Q: What does r2SCANh give for α-GeTe (space group R3m)?
A: The calculated least direct gap is 1.21 eV.

Task: estimate the SCAN result for NaLuS2 (space group R-3m).
Answer: calculated least direct gap 3.60 eV

Q: What does r2SCAN0 give for eulytine-type Bi4Ge3O12 (geometry: r2SCAN)?
A: The calculated least direct gap is 6.05 eV.
In the lab, it shows a band gap of 4.1 eV (eulytite, 298 K, approximate).

Task: estimate the PBE+D3 result for Bi2Hg3S2Cl8 (space group C2/m).
Answer: calculated least direct gap 3.00 eV
Experiment gives it a band gap of 3.26 eV (optical measurement).

Q: What does PBE0 give for LaSbS2Br2 (space group P2_1/c, No. 14)?
A: The calculated least direct gap is 3.90 eV.

Task: estimate the PBE0 result for 2H-GaS.
Answer: calculated least direct gap 3.81 eV
Experimentally, GaS (P63/mmc) has a smallest direct gap of 3.05 eV.

Q: What does vdW-DF-cx give for SiS2-type BeCl2?
A: The calculated least direct gap is 6.87 eV.

Task: estimate the r2SCAN0 result for powellite (CaMoO4) (geometry: r2SCAN).
Answer: calculated least direct gap 5.94 eV
When it is measured, the band gap is 4.76 eV (single crystal, optical absorption edge).